r2SCAN+D4 run on LiAgSe (No. 166) finished: volume = 20.2 Å³/atom
DFT (r2SCAN) run on Tb2Au2Sn (P4/mbm) finished: volume = 23.5 Å³/atom
r2SCAN+rVV10 run on BaZrO(TeO₃)₂ (No. 40) finished: volume = 15.4 Å³/atom
DFT (r2SCAN) run on Ca₆Ta₇N₁₄ (No. 148) finished: volume = 12.3 Å³/atom
DFT (r2SCAN) run on Zr2AlN (P63/mmc) finished: volume = 16.4 Å³/atom
hybrid DFT (HSE06) run on CdZnO2 (P3m1) finished: volume = 14.0 Å³/atom
DFT (r2SCAN) run on LaAg₆Zn₂In₄ (No. 72) finished: volume = 20.7 Å³/atom
DFT (r2SCAN) run on strontium dichromate (SrCr₂O₇) (No. 14), no spin finished: volume = 19.5 Å³/atom; vs measured: SrCr2O7 (P42/nmc): volume 14.85 Å³/atom (diffraction)